Calculated properties

[DFT-PBEsol] Y2Rh4AlGa3 (space group Amm2): longitudinal speed of sound in a polycrystal = 4.884 km/s, transverse speed of sound in a polycrystal = 2.346 km/s, elastic Debye temperature = 303.5 K
[DFT-PBEsol] Ag3BiK3P (space group R3m, #160): longitudinal speed of sound in a polycrystal = 2.732 km/s, transverse speed of sound in a polycrystal = 1.419 km/s, elastic Debye temperature = 155.0 K
[SevenNet-l3i5 (machine-learned potential)] GeTi3 (space group Pm-3n, #223): longitudinal speed of sound in a polycrystal = 6.001 km/s, transverse speed of sound in a polycrystal = 2.991 km/s, elastic Debye temperature = 396.5 K
[DFT-PBEsol] O12Sb3Sn2Ta (space group P1, #1): longitudinal speed of sound in a polycrystal = 5.248 km/s, transverse speed of sound in a polycrystal = 3.072 km/s, elastic Debye temperature = 433.0 K
[PET-MAD-S 1.6 (machine-learned potential)] MgPdRhZn (space group F-43m, #216): longitudinal speed of sound in a polycrystal = 5.040 km/s, transverse speed of sound in a polycrystal = 2.745 km/s, elastic Debye temperature = 376.4 K
[DFT-PBEsol] ordered Mg1.75Zn0.25Si (space group P-43m, #215): longitudinal speed of sound in a polycrystal = 6.864 km/s, transverse speed of sound in a polycrystal = 4.119 km/s, elastic Debye temperature = 496.0 K
[DFT-PBEsol] ordered SiTe0.5S1.5 (space group C2, #5): longitudinal speed of sound in a polycrystal = 3.807 km/s, transverse speed of sound in a polycrystal = 2.276 km/s, elastic Debye temperature = 257.3 K
[MACE-MPA-0 (machine-learned potential)] Ba3SiO5 (space group P-43m): longitudinal speed of sound in a polycrystal = 4.688 km/s, transverse speed of sound in a polycrystal = 2.448 km/s, elastic Debye temperature = 305.0 K
[DFT-PBEsol] Ag2Ge4PdPtSr2 (space group C222, #21): longitudinal speed of sound in a polycrystal = 3.960 km/s, transverse speed of sound in a polycrystal = 1.997 km/s, elastic Debye temperature = 245.2 K
[DFT-PBEsol] InMgNSc2 (space group P4/mmm, #123): longitudinal speed of sound in a polycrystal = 6.609 km/s, transverse speed of sound in a polycrystal = 4.082 km/s, elastic Debye temperature = 522.5 K
[DFT-PBEsol] ordered Zn0.25Cd0.75O2 (space group R-3, #148): longitudinal speed of sound in a polycrystal = 5.414 km/s, transverse speed of sound in a polycrystal = 2.604 km/s, elastic Debye temperature = 384.7 K
[DFT-r2SCAN] Cu2Ni2AgAuIn4 (space group Cm): longitudinal speed of sound in a polycrystal = 4.050 km/s, transverse speed of sound in a polycrystal = 1.996 km/s, elastic Debye temperature = 257.5 K
[DFT-PBEsol] Pd4Ta3V (space group I4mm, #107): longitudinal speed of sound in a polycrystal = 4.610 km/s, transverse speed of sound in a polycrystal = 1.946 km/s, elastic Debye temperature = 262.2 K
[DFT-PBEsol] CaMn2NP (space group Cmcm, #63): longitudinal speed of sound in a polycrystal = 7.427 km/s, transverse speed of sound in a polycrystal = 4.074 km/s, elastic Debye temperature = 585.0 K
[SevenNet-l3i5+D3(BJ) (machine-learned potential)] NbPbRh (space group F-43m, #216): longitudinal speed of sound in a polycrystal = 3.675 km/s, transverse speed of sound in a polycrystal = 0.914 km/s, elastic Debye temperature = 114.1 K
[DFT-PBEsol] AlCo2La (space group R-3m, #166) (remark: doubtful: it relaxed to a cell whose proportions differ from the given one's by over 8%): longitudinal speed of sound in a polycrystal = 4.680 km/s, transverse speed of sound in a polycrystal = 2.448 km/s, elastic Debye temperature = 310.7 K
[DFT-PBEsol] Cs4CuAu2Ag (space group Pmm2): longitudinal speed of sound in a polycrystal = 1.881 km/s, transverse speed of sound in a polycrystal = 1.006 km/s, elastic Debye temperature = 98.91 K
[DFT-PBEsol] Y6Al2C (space group Fm-3m): longitudinal speed of sound in a polycrystal = 5.225 km/s, transverse speed of sound in a polycrystal = 3.171 km/s, elastic Debye temperature = 359.2 K
[DFT-PBEsol] K2Li2MgZnTe4 (space group Cm): longitudinal speed of sound in a polycrystal = 3.339 km/s, transverse speed of sound in a polycrystal = 1.906 km/s, elastic Debye temperature = 203.7 K
[DFT-PBEsol] TaNb3Ga2B2 (space group Cm): longitudinal speed of sound in a polycrystal = 5.979 km/s, transverse speed of sound in a polycrystal = 3.463 km/s, elastic Debye temperature = 466.1 K
[DFT-PBEsol] Y2AlGaO4S2 (space group I4mm): longitudinal speed of sound in a polycrystal = 6.691 km/s, transverse speed of sound in a polycrystal = 3.700 km/s, elastic Debye temperature = 499.8 K
[PET-OMat-S (machine-learned potential)] AsGa2In2NPSb (space group Pm, #6): longitudinal speed of sound in a polycrystal = 4.284 km/s, transverse speed of sound in a polycrystal = 2.335 km/s, elastic Debye temperature = 270.8 K
[DFT-PBEsol] Nb2Ir3Pt3 (space group Fmmm): longitudinal speed of sound in a polycrystal = 5.321 km/s, transverse speed of sound in a polycrystal = 2.940 km/s, elastic Debye temperature = 395.5 K
[DFT-PBEsol] IrRhW2 (space group Cmmm, #65): longitudinal speed of sound in a polycrystal = 5.627 km/s, transverse speed of sound in a polycrystal = 3.174 km/s, elastic Debye temperature = 430.2 K
[DFT-r2SCAN] BiLuO8V2 (space group I-4m2, #119): longitudinal speed of sound in a polycrystal = 5.679 km/s, transverse speed of sound in a polycrystal = 2.775 km/s, elastic Debye temperature = 388.9 K
[DFT-PBEsol] VZr2 (space group P6/mmm): longitudinal speed of sound in a polycrystal = 4.905 km/s, transverse speed of sound in a polycrystal = 2.450 km/s, elastic Debye temperature = 307.6 K
[MACE-MPA-0 (machine-learned potential)] Co4NiTi (space group F-43m, #216): longitudinal speed of sound in a polycrystal = 6.343 km/s, transverse speed of sound in a polycrystal = 3.219 km/s, elastic Debye temperature = 469.3 K
[DFT-PBEsol] Rh2SbAsSe2 (space group P21): longitudinal speed of sound in a polycrystal = 5.411 km/s, transverse speed of sound in a polycrystal = 3.070 km/s, elastic Debye temperature = 384.5 K
[PET-OMat-S (machine-learned potential)] BeS4Zn3 (space group P-43m, #215): longitudinal speed of sound in a polycrystal = 5.839 km/s, transverse speed of sound in a polycrystal = 3.255 km/s, elastic Debye temperature = 406.9 K
[DFT-PBEsol] InLa2Si2 (space group Immm, #71): longitudinal speed of sound in a polycrystal = 4.608 km/s, transverse speed of sound in a polycrystal = 2.674 km/s, elastic Debye temperature = 305.2 K
[DFT-r2SCAN] BC8 silicon, at p = 4 GPa: longitudinal speed of sound in a polycrystal = 9.030 km/s, transverse speed of sound in a polycrystal = 5.482 km/s, elastic Debye temperature = 693.0 K [expt.: Si (Fd-3m) at ambient pressure: transverse speed of sound 5.4 km/s; Si (Ia-3) at ambient pressure: Debye temperature 517 K (polycrystal, calorimetric, low-temperature heat capacity); Si (cubic, Fd-3m) at ambient pressure: longitudinal speed of sound 8.98 km/s (0 K)]
[SevenNet-0 (machine-learned potential)] IrPd3 (space group Pm-3m, #221): longitudinal speed of sound in a polycrystal = 4.364 km/s, transverse speed of sound in a polycrystal = 1.990 km/s, elastic Debye temperature = 269.6 K